Simulation summary

According to r²SCAN, tetragonal Ru6NiCu2Al5 (P4mm) has a unit-cell parameter a of 2.963 angstrom and a cell parameter along the c axis of 20.57 angstrom. According to r²SCAN, Pd4Au7 (P-1) has a unit-cell parameter a of 4.945 angstrom, a unit-cell parameter b of 4.966 angstrom, a cell parameter along the c axis of 7.578 angstrom, a mass density of 16.43 g/cc, a ⟨dNN⟩ of 2.837 angstrom and a shortest interatomic distance of 2.818 angstrom. At the r²SCAN level, the point defect Bi_Se in a sheet of SnSe2 (sublattice concentration 1/24) shows a unit-cell parameter a of 3.843 angstrom, an out-of-plane distance between the outermost atoms of 3.575 angstrom, a doped-site bond distance d_avg, averaged over the 3 nearest neighbours of 2.984 angstrom and a relative variation of the area per atom of 0.377 %. According to HSE06, the point defect Tc_Mn in orthorhombic RbMnO4 (Pnma) (sublattice concentration 1/4) has a unit-cell parameter a of 9.561 angstrom, a unit-cell parameter b of 6.047 angstrom, a cell parameter along the c axis of 7.808 angstrom, a doped-site bond distance d_avg, averaged over the 4 nearest neighbours of 1.698 angstrom and a volume change per atom of 2.569 %. According to PBEsol, hexagonal GdCuO2 (P63/mmc) has a unit-cell parameter a of 3.590 angstrom and a cell parameter along the c axis of 11.25 angstrom. At the r²SCAN level, the point defect Cd_In (site 2 of 4) in monoclinic In4AlPSb4 (Cm) (sublattice concentration 1/12) shows a unit-cell parameter a of 14.81 angstrom, a unit-cell parameter b of 4.475 angstrom, a cell parameter along the c axis of 10.96 angstrom, a doped-site bond distance d_avg, averaged over the 4 nearest neighbours of 2.728 angstrom and a volume change per atom of -0.294 %. According to r²SCAN, MgLa4Zn (P4/mmm) has a unit-cell parameter a of 3.908 angstrom and a cell parameter along the c axis of 12.41 angstrom. At the r²SCAN level, the point defect Na_Ir in A15 Nb3Ir (sublattice concentration 1/8) shows a unit-cell parameter a of 5.166 angstrom, a doped-site bond distance d_avg, averaged over the 12 nearest neighbours of 2.959 angstrom and a volume change per atom of 1.074 %. At the r²SCAN level, the point defect Mo_Ga in chalcopyrite CuGaSe2 (25% Mo doping) shows a unit-cell parameter a of 5.604 angstrom, a cell parameter along the c axis of 11.22 angstrom, a doped-site bond distance d_avg, averaged over the 4 nearest neighbours of 2.445 angstrom and a volume change per atom of 0.812 %. At the PBEsol level, Gd2Ni12As7 (P-6) shows a unit-cell parameter a of 9.240 angstrom and a cell parameter along the c axis of 3.799 angstrom. When EuMn2As2 (P-3m1) is measured, a = 4.285, c = 7.222 Å (trigonal CaAl2Si2-type, 300 K, hexagonal setting, powder XRD). At the PBEsol level, trigonal EuMn2As2 (P-3m1) shows a unit-cell parameter a of 4.044 angstrom and a cell parameter along the c axis of 6.906 angstrom. According to r²SCAN, monoclinic TiNb2C2 (C2/c) has a unit-cell parameter a of 5.371 angstrom, a unit-cell parameter b of 9.432 angstrom and a cell parameter along the c axis of 5.377 angstrom. At the r²SCAN level, the point defect Cd_Ag (site 1 of 3) in monoclinic SrMg2Ag9 (C2/m) (sublattice concentration 1/27) shows a unit-cell parameter a of 9.709 angstrom, a unit-cell parameter b of 5.603 angstrom, a cell parameter along the c axis of 9.571 angstrom, a doped-site bond distance d_avg, averaged over the 6 nearest neighbours of 2.737 angstrom and a volume change per atom of 0.430 %. According to HSE06, the point defect Ca_Ba in orthorhombic BaSr2O3 (Immm) (20% Ca doping) has a unit-cell parameter a of 3.701 angstrom, a unit-cell parameter b of 5.236 angstrom, a cell parameter along the c axis of 11.13 angstrom, a doped-site bond distance d_avg, averaged over the 6 nearest neighbours of 2.524 angstrom and a volume change per atom of -2.611 %. According to r2SCAN+rVV10, monoclinic Sn4PtS3Se7 (Cm) has a unit-cell parameter a of 13.82 angstrom, a unit-cell parameter b of 3.756 angstrom, a cell parameter along the c axis of 14.22 angstrom, a mass density of 5.946 g/cc, a ⟨dNN⟩ of 2.579 angstrom and an angle between the a and c axes of the conventional cell of 93.43 °. At the r²SCAN level, MgLaRu2Ge2 (P4mm) shows a unit-cell parameter a of 4.303 angstrom and a cell parameter along the c axis of 6.465 angstrom. According to r²SCAN, In substituting for Sr in double perovskite Sr2AlTaO6 (Fm-3m) (12.5% In) has a unit-cell parameter a of 7.782 angstrom, a doped-site bond distance d_avg, averaged over the 12 nearest neighbours of 2.760 angstrom and a volume change per atom of -0.184 %. According to r²SCAN, orthorhombic ordered Sn0.5Si2.5C (Pmm2) has a unit-cell parameter a of 2.729 angstrom, a unit-cell parameter b of 8.306 angstrom, a cell parameter along the c axis of 5.179 angstrom, a mass density of 4.005 g/cc, a ⟨dNN⟩ of 2.034 angstrom and a ⟨dNN⟩ for Si of 2.072 angstrom. At the r²SCAN level, the point defect Sc_Y (14-fold site) in tetragonal Mg3Y4Ir (P4/mmm) (sublattice concentration 1/16) shows a unit-cell parameter a of 3.593 angstrom, a cell parameter along the c axis of 15.64 angstrom, a doped-site bond distance d_avg, averaged over the 14 nearest neighbours of 3.433 angstrom and a volume change per atom of -0.900 %. According to r²SCAN, the point defect Ni_Co in rhombohedral LaCo (R-3m) (sublattice concentration 1/14) has a unit-cell parameter a of 3.999 angstrom, a cell parameter along the c axis of 22.29 angstrom, a doped-site bond distance d_avg, averaged over the 3 nearest neighbours of 2.353 angstrom and a volume change per atom of 0.170 %. At the PBEsol level, orthorhombic Rh6NiAl5 (Cmmm) shows a unit-cell parameter a of 4.187 angstrom, a unit-cell parameter b of 12.56 angstrom and a cell parameter along the c axis of 5.913 angstrom. According to r²SCAN, tetragonal MoPd8 (I4/mmm) has a unit-cell parameter a of 8.263 angstrom, a cell parameter along the c axis of 3.919 angstrom, a mass density of 11.76 g/cc, a ⟨dNN⟩ of 2.697 angstrom and an avg. distance from Pd to its 12 NNs of 2.765 angstrom. According to r²SCAN, the point defect Ga_Sn in a sheet of ZrTi2Sn2Se10 (sublattice concentration 1/6) has a unit-cell parameter a of 3.694 angstrom, a unit-cell parameter b of 32.47 angstrom, an out-of-plane distance between the outermost atoms of 3.428 angstrom, a doped-site bond distance d_avg, averaged over the 6 nearest neighbours of 2.661 angstrom and a relative variation of the area per atom of -1.036 %. At the HSE06 level, monoclinic CaYO2Cl (C2/m) shows a unit-cell parameter a of 12.12 angstrom, a unit-cell parameter b of 3.979 angstrom, a cell parameter along the c axis of 7.951 angstrom, a mass density of 3.437 g/cc, a ⟨dNN⟩ of 2.327 angstrom and an angle between the a and c axes of the conventional cell of 98.17 °. At the r²SCAN level, the point defect Al_Ni in tetragonal HfNi2Si2 (I4/mmm) (sublattice concentration 1/10) shows a unit-cell parameter a of 3.709 angstrom, a cell parameter along the c axis of 9.828 angstrom, a doped-site bond distance d_avg, averaged over the 4 nearest neighbours of 2.405 angstrom and a volume change per atom of 1.308 %. According to r²SCAN, the point defect Cd_Na in triclinic Na2MgH4Se2O10 (P-1) (sublattice concentration 1/4) has a unit-cell parameter a of 5.580 angstrom, a unit-cell parameter b of 5.841 angstrom, a cell parameter along the c axis of 7.304 angstrom, a doped-site bond distance d_avg, averaged over the 11 nearest neighbours of 2.659 angstrom and a volume change per atom of 0.568 %. At the HSE06 level, rhombohedral VIn2AlO6 (R3) shows a unit-cell parameter a of 5.200 angstrom and a cell parameter along the c axis of 13.70 angstrom. At the PBEsol level, Y6Zn5Sn (Immm) shows a unit-cell parameter a of 5.022 angstrom, a unit-cell parameter b of 7.119 angstrom and a cell parameter along the c axis of 15.10 angstrom. According to HSE06, BaIn2Te4 (I422) has a unit-cell parameter a of 8.667 angstrom and a cell parameter along the c axis of 7.146 angstrom. According to HSE06, P substituting for Ga in hexagonal YGaO3 (P63cm) (1 in 6) has a unit-cell parameter a of 6.533 angstrom, a cell parameter along the c axis of 10.84 angstrom, a doped-site bond distance d_avg, averaged over the 5 nearest neighbours of 2.093 angstrom and a volume change per atom of 9.120 %. At the r²SCAN level, the point defect Co_Cu in stannite Cu2CdSnTe4 (sublattice concentration 1/8) (remark: doubtful: the run may have ended in a false, metastable or unconverged electronic or spin state) shows a unit-cell parameter a of 6.267 angstrom, a cell parameter along the c axis of 12.40 angstrom, a doped-site bond distance d_avg, averaged over the 4 nearest neighbours of 2.588 angstrom and a volume change per atom of 0.646 %. At the r²SCAN level, trigonal BaLaZn2Si2 (P-3m1) shows a unit-cell parameter a of 4.268 angstrom and a cell parameter along the c axis of 9.361 angstrom.